Calculations on Ga2SeS (Cm) with HSE06+D3 yield a volume per atom of 25 Å³ per atom. Calculations on tetragonal NiPt3 (P4/mmm, tetragonal) with PBEsol (remark: not the ground state) yield a volume per atom of 14 Å³ per atom. Calculations on tetragonal TiAu4 (I4/m, tetragonal) (+3% [110] uniaxial strain) with HSE06 yield a volume per atom of 17 Å³ per atom. With PET-OMat-S (machine-learned potential), we obtain for monoclinic Cu3SbSe4 (Pc, monoclinic) a volume per atom of 23 Å³ per atom. Experiment gives Cu3SbSe4 (I-42m) a volume of 22.59 Å³/atom (diffraction). Calculations on Cs2Li4MoO6 (P-3m1) with HSE06 yield a volume per atom of 13 Å³ per atom. Calculations on orthorhombic Nb2MoO8 (Cmm2, orthorhombic) ((001) plane strained biaxially by +3%) with HSE06 yield a volume per atom of 15 Å³ per atom. With rev-vdW-DF2, we obtain for 1T-TaS2 (P-3m1, trigonal) a volume per atom of 19 Å³ per atom. Experimentally, TaS2 (Fmm2) has a volume of 35.06 Å³/atom (diffraction). Calculations on MnP-type WP (Pnma) with r²SCAN yield a volume per atom of 15 Å³ per atom. Experimentally, WP (Pnma) has a volume of 14.39 Å³/atom (diffraction). With SevenNet-l3i5+D3(BJ) (machine-learned potential), we obtain for orthorhombic BaYLiSSe2 (Cmcm, orthorhombic) a volume per atom of 25 Å³ per atom. Calculations on orthorhombic Ta3Cr5 (Cmmm, orthorhombic) (+3% [010] uniaxial strain) with r²SCAN yield a volume per atom of 14 Å³ per atom. With PBEsol, we obtain for monoclinic TaNb2Ni2Al7 (Cm, monoclinic) ((100) plane strained biaxially by +2%) a volume per atom of 15 Å³ per atom. Calculations on orthorhombic Fe3Se (Cmcm, orthorhombic) with PBEsol yield a volume per atom of 12 Å³ per atom. Calculations on monoclinic Ti4Co2AuIn4 (P2/m, monoclinic) with PBEsol yield a volume per atom of 17 Å³ per atom. With PBEsol, we obtain for monoclinic BaSrCu3O5 (C2/m, monoclinic) (C2/m configuration, 100% heteroatomic pairs) a volume per atom of 14 Å³ per atom. With PBEsol, we obtain for BaSrPb (P4/nmm) a volume per atom of 42 Å³ per atom. Calculations on orthorhombic Hg5Se3Te2 (Imm2, orthorhombic) (under 2 GPa pressure) with PBEsol yield a volume per atom of 30 Å³ per atom.